r²SCAN predicts that WMo [Cmmm] (-1% biaxial strain in the (010) plane) has a volume per atom of 15.7 Å^3/atom. Stillinger-Weber (force field) gives Zn8Se7Te [R3m] (+0.75% uniaxial strain along [0001]) a volume per atom of 23.7 Å^3/atom. PBEsol gives Na2SiO3 [Cmc21] (-1% biaxial strain in the (010) plane) a distance from oxygen to the furthest atom in its first coordination sphere of 1.691 Å and an out-of-plane strain normal to (010) of 0.825 %. WC gives CuGaOSe [R3m] (pressure: 6 GPa) a calculated energy band gap of 0.00 eV. LDA+U predicts that SnZnPF [P4/mmm] has a calculated energy band gap of 0.00 eV. mBJ gives YScAl4N6 [Cm] (same cell size and shape as YScGa4N6) a me* of 1.11 m_0. PBE+U predicts that SrCuNiF6 [P-31c] has a formation energy per atom of -2.78 eV per atom. In the lab, unstrained NaGa4 (I4/mmm) shows a = 4.223, c = 11.19 Å (diffraction). PBEsol predicts that NaGa4 [I4/mmm] (uniaxial strain ∥ [001]: +1%) (remark: doubtful) has a lattice constant c of 11.33 Å and a smallest first-neighbour distance of gallium of 2.505 Å. SevenNet-0 (machine-learned potential) predicts that Te [C2/m] has a ΔE relative to P3221 of 0.00 meV/atom. HSE06 gives KCrS2 [R-3m] a calculated energy band gap of 2.61 eV. PW91 gives Sn7C [Amm2] a volume per atom of 30.9 Å^3/atom. RPBE predicts that a 2D form of NiO (uniaxial strain of +2.4% in the sheet plane, transverse to the shortest primitive vector, no Poisson relaxation) has a density of electronic states g(E) within roughly 0.2 eV on either side of the Fermi level of 0.646 states/eV per atom, a spin polarisation near the Fermi level of -52.37 %, a largest on-site spin moment of 1.061 Bohr magnetons, an elastic strain energy of 7.574 meV/atom and a uniaxial membrane stress (negative in compression) of 2.469 N/m. PET-OMAD-S (machine-learned potential) predicts that Al7As6Sb [I-4m2] has a bulk modulus B0 of 64 GPa. PET-MAD-S 1.6 (machine-learned potential) gives In2Al5As7 [I-4m2] a shear modulus (VRH average) of 35.15 GPa, a polycrystalline Young's modulus (Hill) of 89.26 GPa, an elastic stiffness constant C11 of 119.0 GPa, an elastic stiffness constant C12 of 26.36 GPa, an elastic stiffness constant C13 of 48.58 GPa and an elastic stiffness constant C33 of 96.72 GPa. PBEsol gives a 2D form of HfSn2S5Se (strained +1.2% along both in-plane axes) an elastic strain energy of 2.798 meV/atom and an average in-plane stress (tensile positive) of 1.001 N/m. PBEsol+U gives Ba3Ti2SnO9 [Cmmm] (pressure: 2.5 GPa) a calculated minimum direct band gap of 2.680 eV. PBE+D4 predicts that InGaSeTe [R3m] (under biaxial strain of +1.5% in the (0001) plane) has an elastic strain energy of 3.118 meV/atom and an average in-plane stress (tensile positive) of 1.101 GPa. MACE-MPA-0 (machine-learned potential) gives B2NP [P3m1] (uniaxial strain ∥ [1-100]: -0.5%) a lowest optical-branch frequency at the BZ center (negative for an imaginary mode) of 269.8 cm-1. As measured, Zr (P63/mmc) has a volume of 23.28 Å³/atom (diffraction). CHGNet 0.3.0 (machine-learned potential) gives alpha-Zr [P63/mmc] a volume per atom of 23.5 Å^3/atom. PBE+D3(BJ) gives Mo2S2SeTe [P3m1] (under biaxial strain of -1.5% in the (0001) plane) an out-of-plane strain normal to (0001) of 0.583 %. r²SCAN predicts that ZnCdSSe [Pm] (uniaxial strain ∥ [010]: +1%) has a distance from cadmium to the furthest atom in its first coordination sphere of 2.638 Å and a mean lateral strain ε_lat of -0.320 %. SevenNet-0 (machine-learned potential) gives FePtNi6 [P4/mmm] (-1.5% uniaxial strain along [001]) a volume per atom of 11.5 Å^3/atom. PBEsol predicts that SnGeSi4N8 [Pm] (uniaxial strain ∥ [001]: +3%) has a unit-cell parameter a of 7.753 Å, a b of 3.011 Å, a lattice constant c of 8.138 Å, a density of 4.186 g/cm^3, a nearest-neighbor distance averaged over all atoms of 1.768 Å and a smallest first-neighbour distance of nitrogen of 1.705 Å. LDA predicts that a sheet of TiTe2 (remark: doubtful) has a work function Φ of 5.43 eV. r²SCAN predicts that ZrRe2O8 [P-3m1] has a density of electronic states g(E) within roughly 0.4 eV on either side of the Fermi level of 0.424 states/eV per atom. In the lab, unstrained La2O3 (P-3m1) shows a band gap of 5.5 eV (optical edge). HSE06@PBE gives A-La2O3 (uniaxial strain ∥ [0001]: +2%) a calculated energy band gap of 5.85 eV. Measurements on BaAgBi (P63/mmc) at ambient pressure find a volume of 32.17 Å³/atom (293 K, diffraction). PBEsol gives BaAgBi [P63/mmc] (pressure: 1 GPa) a volume per atom of 31.2 Å^3/atom. PBE gives Hf2CN [P4/mmm] (on the lattice of Ti2CN) a nearest-neighbor distance averaged over all atoms of 2.143 Å and a mean bond length between the Hf site and its 6 nearest neighbours of 2.144 Å. SevenNet-l3i5+D3(BJ) (machine-learned potential) predicts that Ge2CO6 [C2] (under biaxial strain of +1.6% in the (001) plane) has a volume per atom of 11.6 Å^3/atom. CHGNet 0.3.0 (machine-learned potential) gives TaIrO4 [Cmmm] (remark: without LO-TO splitting) an ω_max(Γ) of 612 cm-1. HSE06@PBE gives CsTlF3 [Fm-3m] (+1% biaxial strain in the (001) plane) a calculated energy band gap of 2.80 eV. Experiment gives NiAl (Pm-3m) a volume of 11.96 Å³/atom (diffraction). PBEsol predicts that NiAl [Pnma] has a volume per atom of 11.9 Å^3/atom.